Calculated properties

[BLYP] NbCo3 (No. 186): ΔE_f = -0.10 eV per atom [experimental value: NbCo3 (phase not stated): formation enthalpy = -14.1 kcal/mol, or -0.153 eV/atom (298 K)]
[DFT-LDA] beta-gallium(III) oxide: volume = 10.2 Å3/atom [experimental value: volume = 10.44 Å³/atom (273 K, diffraction)]
[HSEsol] rock salt dysprosium arsenide: unit cell dimension a = 5.745 Å [experimental value: a = 5.79 Å (NaCl type, 298 K)]
[HSEsol] hcp erbium: unit cell dimension a = 3.533 Å, lattice constant c = 5.641 Å [experimental value: a = 3.559, c = 5.585 Å (hcp, 297 K)]
[vdW-DF2] B4C (Cm): isotropic shear modulus = 206 GPa, isotropic Young's modulus = 474 GPa, polycrystalline Poisson's ratio ν = 0.151 [experimental value: B4C (R-3m): shear modulus = 199 GPa (ceramic), Young's modulus = 445 GPa, Poisson's ratio = 0.17 (298 K)]
[B3LYP] hambergite (Be2(BO3)(OH)): high-frequency dielectric constant = 2.45
[r2SCANh] orthorhombic iron ditelluride: volume = 21.2 Å3/atom [experimental value: volume = 21.44 Å³/atom (diffraction)]
[r2SCAN+U+rVV10 with independent particles and HSE06's gap, where absorption reaches 1 per μm] chromium(III) oxychloride (No. 59), at the r2SCAN+U+rVV10 geometry (remark: by direct transitions alone, 0.24 eV above the indirect gap): computed optical bandgap (E_g^opt) = 3.53 eV [experimental value: band gap = 3.2 eV]
[vdW-DF3-opt2] strontium indate (No. 62): volume = 13.4 Å3/atom [experimental value: volume = 13.10 Å³/atom (diffraction)]
[DFT (PBE)] sillenite-type Bi12TiO20: bulk modulus K = 49 GPa
[LAK] Fe2CoGa (F-43m): net magnetic moment μ = 1.78 Bohr magnetons per atom [experimental value: Fe2CoGa (L2_1, Fm-3m): saturation moment per atom = 1.27 μB]
[optB88-vdW] hexagonal WC (P-6m2): c33 = 933 GPa, c44 = 294 GPa, c66 = 230 GPa [experimental value: C33 = 972 GPa (single crystal, ultrasonic pulse-echo), C44 = 328 GPa (single crystal, ultrasonic pulse-echo)]